ordered Sc0.75Al0.25N [P-43m] by PBEsol => density 3.426 g/cm^3, mean nearest-neighbor separation 1.996 Å, lattice parameter along the a axis 4.727 Å, average distance from Al to its 4 nearest neighbors 1.943 Å, average distance from Sc to its 4 nearest neighbors 2.084 Å
PtTiS2Se2 [P-3m1], Fe at the Ti position (FeTi), on 1 of 4 sublattice sites by rev-vdW-DF2 => density of states within about 0.4 eV of the Fermi energy 0.459 states/eV per atom, DOS spin polarization near EF -22.62 %, net magnetic moment of the simulation cell (spin only) 1.18 μ_B, largest atomic spin magnetic moment 1.237 μ_B
ordered Zr0.5Ti0.5N [R-3m], neutral Ti antisite on the Zr site (TiZr), cell size N_atoms = 32 by PBE => density of states within about 0.4 eV of the Fermi energy 0.398 states/eV per atom
paraelectric LiNbO3 [R-3c] by SevenNet-0 (machine-learned potential) => volume per atom 11.2 Å3/atom; vs experimental value: volume = 10.29 Å³/atom (diffraction)
antifluorite diberyllium boride [Fm-3m], Ni at the Be position (NiBe), on 1 of 32 sublattice sites by r2SCAN => density of states within about 0.4 eV of the Fermi energy 0.225 states/eV per atom
α-quartz germanium dioxide by PBEsol => computed largest spacing between adjacent energy levels near the Fermi level 3.183 eV, computed energy gap between occupied and unoccupied states 3.183 eV; vs experimental value: band gap = 6.6 eV (hexagonal, quartz type)
SnCaGeO5 [C2/c] by PBEsol => formation energy -2.20 eV atom⁻¹
Zn17Lu2 [R-3m] by AM05 => formation energy -0.24 eV atom⁻¹
molybdenum monoarsenide [P6_3/mmc], neutral As vacancy (VAs), cell size N_atoms = 32 by r2SCAN => density of states within about 0.4 eV of the Fermi energy 0.545 states/eV per atom
SnSb2Te4 [R-3m], two-dimensional (2D) nanosheet, 1-layer by r2SCAN+rVV10 => computed direct band gap 0.854 eV
IrAsI [P3m1], sheet, 1 layer by PBE => density of states within about 0.2 eV of the Fermi energy 0.855 states/eV per atom
Ta2HfGe2Si4 [C222] by PBEsol => lattice parameter along the a axis 4.871 Å, b lattice parameter 8.412 Å, cell length c 6.714 Å, density 9.632 g/cm^3, mean nearest-neighbor separation 2.594 Å, smallest interatomic separation 2.536 Å
ordered Ge0.4Si0.6 [P-1], As at the Si position (AsSi) (next to 3 Ge and 1 Si), on 1 of 18 sublattice sites by PET-MAD-S 1.6 (machine-learned potential) => substitution energy E_sub 0.30 eV
NiIBr [R3m] by rev-vdW-DF2 (remark: doubtful: the gap is so narrow that the bands may be crossed or inverted) => computed bandgap 0.02 eV
CdCaRb2Cl6 [P4/mmm] by LDA => average electron effective mass 0.41 m0
NiFeB2 (010) [Pmc2_1], t_film = 3.9 Å by PET-OMat-S (machine-learned potential) => surface formation energy 2.30 J m⁻²
hafnium digermanide, (001) surface slab, approx. thickness 9 Å, Zr instead of the outermost Hf by LDA => vacuum work function 4.39 eV
ordered CdSe0.2Te0.8 [R3m] by bond-order (force field) => polycrystalline shear modulus in the Voigt-Reuss-Hill approximation 16.80 GPa, Hill-averaged Young's modulus 44.11 GPa, single-crystal elastic constant C11 64.01 GPa, single-crystal elastic constant C12 28.72 GPa, single-crystal elastic constant C13 25.39 GPa, single-crystal elastic constant C33 66.90 GPa
Au2K2GeSe4 (010) [Fddd], t_film = 10.5 Å by PBE => mean nearest-neighbor separation 2.621 Å, distance between the top and bottom atomic planes of the slab 9.818 Å, smallest interatomic separation 2.401 Å
GeSi2N4 [P2_1/m], neutral Ge antisite on the Si site (GeSi) (site 2 of 2), cell size N_atoms = 28 by PBE => average displacement of first-nearest-neighbor atoms away from the defect site 0.077 Å, largest displacement magnitude among host-lattice atoms 0.086 Å
Si2AsP3O14 [P1] by PBE (remark: doubtful: it includes the strain energy of another functional's geometry) => mixing energy relative to SiP2O7 and SiAs2O7 in the P21/c structure 7.511 meV per atom
ordered Si0.5Ge0.5 [Pm] by LDA => computed largest spacing between adjacent energy levels near the Fermi level 0.308 eV, computed energy gap between occupied and unoccupied states 0.308 eV; vs experimental value: Si0.5Ge0.5 (alloy, amorphous): optical gap = 1.45 eV (film, hydrogenated a-Si,Ge:H, about 50 at.% Ge, glow discharge, Tauc plot)
HfZr3Mn8 [P3m1] by PBE (remark: doubtful: it includes the strain energy of another functional's geometry) => formation energy -0.22 eV atom⁻¹
magnesium oxide, (110) surface slab, approx. thickness 10 Å, Zn instead of the outermost Mg by WC => computed bandgap 1.12 eV
Ru2LaSi2 (100) [I4/mmm], t_film = 6.3 Å by PBEsol => surface formation energy 2.18 J m⁻²
Al6P4SbAs [Cm] by LAK (remark: doubtful) => average electron effective mass 0.35 m0
Rb4HCl3 [P4/mmm] by PET-MAD-S 1.6 (machine-learned potential) => incompressibility 15 GPa
Mg2GeHfO6 [R3], neutral Mg vacancy (VMg) (site 2 of 2), 40-atom host supercell, chemical potentials taken from the elemental phases by PET-OMat-S+D3(BJ) (machine-learned potential) => defect formation enthalpy ΔHf 8.71 eV
LaAs3O9 [C2221], neutral O vacancy (site 1 of 5), 26-atom cell, from the pure elements by r2SCAN (remark: doubtful: it includes the strain energy of another functional's geometry) => defect formation enthalpy ΔHf 2.52 eV
manganese sulfide [R-3m] by PBE => largest atomic spin magnetic moment 4.085 μ_B; vs experimental value: MnS (α, Fm-3m): ordered moment = 5 μB (for Mn, low temperature, neutron diffraction)
digallium pentatelluride [I4/m] by r2SCAN => lattice parameter along the a axis 8.152 Å, cell length c 6.917 Å; vs experimental value: a = 7.913, c = 6.848 Å (X-ray diffraction)
AlGa2InP2As2 [Pm] by PBE => average distance from Ga to its 4 nearest neighbors 2.444 Å, average distance from In to its 4 nearest neighbors 2.595 Å